formula & symmetry & case & functional & remark & result & measured \\
\hline
SrYPt2Zn2 & P-3m1, #164 & - & PBEsol & doubtful & density of states N(E) averaged over approximately E_F ± 0.2 eV 0.565 states/eV per atom & - \\
monoclinic NiTi & - & -2% uniaxial strain along [100] & TASK & - & density of states N(E) averaged over approximately E_F ± 0.2 eV 0.419 states/eV per atom; mean Fermi velocity ⟨v_F⟩ 2.930 10⁵ m/s & - \\
Sc4Au3In & R-3m & - & SOGGA & - & density of states N(E) averaged over approximately E_F ± 0.2 eV 0.802 states/eV per atom & - \\
NiRhF6 & R-3, #148 & +2.4% biaxial strain in the (0001) plane, other dimensions held & PBEsol & - & density of states N(E) averaged over approximately E_F ± 0.2 eV 0.727 states/eV per atom; spin polarization around the Fermi energy -71.97 %; largest atomic spin magnetic moment 1.740 μ_B; strain energy per atom 3.097 meV atom⁻¹; mean biaxial stress (tension positive) 1.700 GPa & - \\
PtNiTe4 & P2/m, #10 & - & rVV10 & - & density of states N(E) averaged over approximately E_F ± 0.2 eV 0.532 states/eV per atom; polycrystalline shear modulus in the Voigt-Reuss-Hill approximation 26.57 GPa; Young's modulus (Voigt–Reuss–Hill average) 68.34 GPa; Poisson's ratio ν_H in the Hill approximation 0.286 & - \\
BaSrCuZn & R3m, #160 & on the lattice of BaSrPtZn & PBEsol & - & density of states N(E) averaged over approximately E_F ± 0.2 eV 0.817 states/eV per atom; direction-averaged Drude plasma frequency 3.678 eV; Drude ħω_p (ab-plane component) 3.920 eV; unscreened plasma frequency along c 3.141 eV; ρ_0λ averaged over transport directions 17.79 10⁻¹⁶ Ω m²; in-plane ρ_0 × λ (⊥ c) 15.58 10⁻¹⁶ Ω m² & - \\
BaLa2Ga3 & P4/mmm, #123 & - & BLYP & - & density of states N(E) averaged over approximately E_F ± 0.2 eV 0.841 states/eV per atom & - \\
Ag4CuGaAs & P4/mmm, #123 & - & HSE06 & doubtful: it relaxed to a cell whose proportions differ from the given one's by over 8% & density of states N(E) averaged over approximately E_F ± 0.2 eV 0.239 states/eV per atom & - \\
IrAg3 & Cmmm, #65 & on the lattice of IrRh3 & LDA & - & density of states N(E) averaged over approximately E_F ± 0.2 eV 0.561 states/eV per atom; mean Fermi velocity ⟨v_F⟩ 5.120 10⁵ m/s & - \\
TiZnIn2 & P4/mmm, #123 & on the lattice of ScZnIn2 & HSE06 & - & density of states N(E) averaged over approximately E_F ± 0.2 eV 0.299 states/eV per atom & - \\
TaCu5 & P-62m, #189 & - & r2SCAN+SOC & - & density of states N(E) averaged over approximately E_F ± 0.2 eV 0.398 states/eV per atom & - \\
NiCuSn4 & P4/mmm & +2.4% shear strain between [110] and [001] & HSE12s & - & density of states N(E) averaged over approximately E_F ± 0.2 eV 0.345 states/eV per atom; strain energy per atom 1.030 meV atom⁻¹; τ 0.547 GPa & - \\
A15 V3Sn & Pm-3n & - & r2SCAN & - & density of states N(E) averaged over approximately E_F ± 0.2 eV 1.425 states/eV per atom & - \\
TaTiW & Imma, #74 & - & PBEsol & - & density of states N(E) averaged over approximately E_F ± 0.2 eV 0.968 states/eV per atom; polycrystalline shear modulus in the Voigt-Reuss-Hill approximation 66.77 GPa; Young's modulus (Voigt–Reuss–Hill average) 181.2 GPa; direction-averaged Drude plasma frequency 3.782 eV; ρ_0λ averaged over transport directions 10.60 10⁻¹⁶ Ω m²; Poisson's ratio ν_H in the Hill approximation 0.357 & - \\
RhAl5 & P-62m, #189 & - & HISS & - & density of states N(E) averaged over approximately E_F ± 0.2 eV 0.448 states/eV per atom & - \\
Mn2AlB2 MAB phase & Cmmm & +1% uniaxial strain along [100] & r2SCAN+rVV10 & - & density of states N(E) averaged over approximately E_F ± 0.2 eV 0.319 states/eV per atom; spin polarization around the Fermi energy 57.72 %; largest atomic spin magnetic moment 0.522 μ_B; strain energy per atom 0.923 meV atom⁻¹; uniaxial stress (tension positive) 3.602 GPa & unstrained Mn2AlB2 (Cmmm): ordered moment 0.71 μB (for Mn, 1.6 K, neutron powder diffraction) \\
MgScCu2 & P4/mmm, #123 & - & r2SCAN & - & density of states N(E) averaged over approximately E_F ± 0.2 eV 0.517 states/eV per atom; mean Fermi velocity ⟨v_F⟩ 6.097 10⁵ m/s; direction-averaged Drude plasma frequency 6.091 eV; Drude ħω_p (ab-plane component) 5.910 eV; unscreened plasma frequency along c 6.436 eV; ρ_0λ averaged over transport directions 9.158 10⁻¹⁶ Ω m² & - \\
Cu3Al & I4/mmm, #139 & - & SG4 & - & density of states N(E) averaged over approximately E_F ± 0.2 eV 0.312 states/eV per atom; mean Fermi velocity ⟨v_F⟩ 9.574 10⁵ m/s & - \\
Sc2Sb & P4/nmm, #129 & - & r2SCAN+rVV10 & - & density of states N(E) averaged over approximately E_F ± 0.2 eV 0.853 states/eV per atom & - \\
ordered Sr0.5Ca0.5IrFeSi2 & C222, #21 & on the lattice of SrCaIr2Fe2Ge4 & PBEsol & - & density of states N(E) averaged over approximately E_F ± 0.2 eV 0.647 states/eV per atom & - \\
Sc2Zr2FeRuCo2 & I4mm, #107 & - & AM05 & - & density of states N(E) averaged over approximately E_F ± 0.2 eV 0.421 states/eV per atom & - \\
Ti2CoH2 & I4/mmm, #139 & - & PBEsol & - & density of states N(E) averaged over approximately E_F ± 0.2 eV 0.633 states/eV per atom; spin polarization around the Fermi energy 29.18 %; polycrystalline shear modulus in the Voigt-Reuss-Hill approximation 64.19 GPa; Young's modulus (Voigt–Reuss–Hill average) 170.8 GPa; C11 252.6 GPa; C12 98.16 GPa & - \\
VWSe2Te2 & P3m1, #156 & - & r2SCAN+rVV10 & - & density of states N(E) averaged over approximately E_F ± 0.2 eV 0.119 states/eV per atom; spin polarization around the Fermi energy 9.48 %; largest atomic spin magnetic moment 1.124 μ_B & - \\
GeTe & Cmc21, #36 & on the lattice of SiTe & LDA & - & density of states N(E) averaged over approximately E_F ± 0.2 eV 0.222 states/eV per atom; mean Fermi velocity ⟨v_F⟩ 3.292 10⁵ m/s & - \\
VNi2Si2 & I4/mmm, #139 & - & HSE06 & - & density of states N(E) averaged over approximately E_F ± 0.2 eV 0.250 states/eV per atom; spin polarization around the Fermi energy -36.19 %; C11 131.7 GPa; C12 209.0 GPa; C13 140.4 GPa; C33 342.2 GPa & - \\
MoRh2Al & I4/mmm, #139 & - & r2SCAN & - & density of states N(E) averaged over approximately E_F ± 0.2 eV 0.622 states/eV per atom; mean Fermi velocity ⟨v_F⟩ 3.354 10⁵ m/s; spin polarization around the Fermi energy 60.16 %; largest atomic spin magnetic moment 0.767 μ_B & - \\
TiNb5 & Cmmm & at 10 GPa & HSE06 & - & density of states N(E) averaged over approximately E_F ± 0.2 eV 1.059 states/eV per atom & - \\
NiCu3In2 & P-3m1 & +2.4% biaxial strain in the (10-10) plane & LDA (VWN) & - & density of states N(E) averaged over approximately E_F ± 0.2 eV 0.319 states/eV per atom & - \\
ZrTaSnSe6 & P3m1, #156 & - & rVV10 & - & density of states N(E) averaged over approximately E_F ± 0.2 eV 0.323 states/eV per atom; polycrystalline shear modulus in the Voigt-Reuss-Hill approximation 21.43 GPa; Young's modulus (Voigt–Reuss–Hill average) 53.92 GPa; C11 106.9 GPa; C12 27.61 GPa; C13 13.87 GPa & - \\
In3BN4 & P-43m & - & LDA & - & density of states N(E) averaged over approximately E_F ± 0.2 eV 0.037 states/eV per atom & - \\
CaNi2AgZn2 & P-3m1 & - & LDA & - & density of states N(E) averaged over approximately E_F ± 0.2 eV 0.502 states/eV per atom & - \\
W5Mo & P4/mmm, #123 & - & r2SCAN & - & density of states N(E) averaged over approximately E_F ± 0.2 eV 0.439 states/eV per atom; direction-averaged Drude plasma frequency 7.316 eV; Drude ħω_p (ab-plane component) 7.324 eV; unscreened plasma frequency along c 7.300 eV; ρ_0λ averaged over transport directions 8.838 10⁻¹⁶ Ω m²; in-plane ρ_0 × λ (⊥ c) 8.870 10⁻¹⁶ Ω m² & - \\